* CH₃/Mo(111): detailed balance with unit sticking on optB88-vdW//rev-vdW-DF2 (remark: the same calculation in rev-vdW-DF2 missed its lab check on binding energies) log10 of the desorption rate constant in s⁻¹ (200 °C) -8.2, log10 of the desorption rate constant in s⁻¹ (300 °C) -4.0, log10 of the desorption rate constant in s⁻¹ (400 °C) -1.0
* gas-phase ion-pair formation e⁻ + SiCl3(StBu) → SiCl3⁻ + StBu⁺ (rearranged) + e⁻: PBE0-D3(BJ)//ωB97X-D3(BJ) (remark: not checked against measurements) thermochemical threshold energy at 0 K 7.14 eV
* Cl_i defect in amorphous In-Ga-Zn oxide, cation ratio In:Ga:Zn = 1:1:4, at a site where it rests at charge -1 as a chloride ion, with Cl bonded to Zn at 2.42 Å, In at 2.60 Å, Zn at 2.71 Å, Fermi level at the conduction band minimum, against ½Cl2: HSE06 (remark: a learned potential made the glass; not checked against measurements; one site in one model) formation energy (charge -1) -1.36 eV
* amorphous InGaZnO4 of low density (4.75 g/cm³), O atom (bonded to 1 In and 2 Zn; 3.37 Å from the defect) at an O vacancy (charge +2; the missing O was bonded to 1 In and 2 Zn; nearest metals In at 2.3 Å, Zn at 2.5 Å, Zn at 2.8 Å, Ga at 3.2 Å and Ga at 3.4 Å): HSE06 on r²SCAN geometries (remark: such values missed their lab check; a learned potential made the glass) quadrupole coupling C_Q of ¹⁷O 6.14 MHz
* amorphous indium gallium zinc oxide with an atomic ratio of In:Ga:Zn = 5:1:3, O atom (bonded to 4 In; 3.14 Å from the defect) at an O vacancy (charge 0; the missing O was bonded to 3 In and 1 Zn; nearest metals In at 1.7 Å, In at 1.9 Å, Zn at 2.2 Å, In at 2.7 Å and In at 3.5 Å): r2SCAN (remark: not checked against measurements; a learned potential made the glass; with the core hole its sign may differ) initial-state O 1s binding-energy shift (relative to its element's mean in the defect-free film) 0.22 eV, initial-state O 1s binding-energy shift (relative to the same atom without the defect) -0.03 eV
* gas-phase dissociative electron attachment e⁻ + AlHMe2 → AlMe2⁻ + H: PBE0-D3(BJ)//ωB97X-D3(BJ) (remark: not checked against measurements) thermochemical threshold energy at 0 K 2.63 eV
* (1,3-cyclohexadiene)(methylcyclopentadienyl)iridium adsorbed on hydroxylated α-Al2O3(0001), with 15.3 bridging OH per nm², adsorbed as the whole molecule, 0.73 per square nanometre: RPBE-D3//r²SCAN+rVV10 (remark: not checked against measurements) adsorption energy (negative if bound) -0.95 eV
* TaSi₂ [P6₂22]: RPBE + defect scattering theory (remark: not checked against measurements) residual resistivity per at.% of excess Si (dilute limit, with Ta vacancy as the compensating defect) 101 μΩ cm
* fluorinated rutile SnO2(110), with 4.7 terminal F and 4.7 bridging F per nm², etch step *SnF + *O + HF(g) + HF(g) → *SnF-F + *O-H + HF(g) (HF splitting its H-F bond over SnF and O, with a second HF as the proton's relay), 1.29 nm² supercell: r²SCAN+rVV10 (remark: sensitive to the slab's thickness) zero-point correction to the co-adsorption energy of both molecules before reaction 0.17 eV
* unsaturated bond on a Si atom bonded to three O atoms, close to the interface of SiO₂ on Si₀.₅Ge₀.₅(001) strained to match Si, 3.6 Å into the amorphous SiO2 from interface 2, total charge 0, reaction: Si• + H2O → Si-OH + H: HISS (remark: one path at one site in one model; an end point may not be fully relaxed; more than one step, with one saddle converged; the path dips below its start; not checked against measurements) forward barrier 0.59 eV
* AlB2-type TaB2 [P6/mmm]: PBEsol lattice constant a 3.087 Å, lattice constant c 3.281 Å; vs observed: a = 3.096, c = 3.224 Å (polycrystal, X-ray diffraction)
* Cu3/Cu(100), lowest-energy isomer identified, without surface reaction: RPBE (remark: the same calculation in r2SCAN+rVV10 missed its lab check) binding energy per atom against isolated adatoms (positive if bound) 0.22 eV, energy to detach one atom as an isolated adatom 0.35 eV, energy per atom relative to the bulk metal 0.33 eV, binding energy per atom against free atoms (positive if bound) 2.71 eV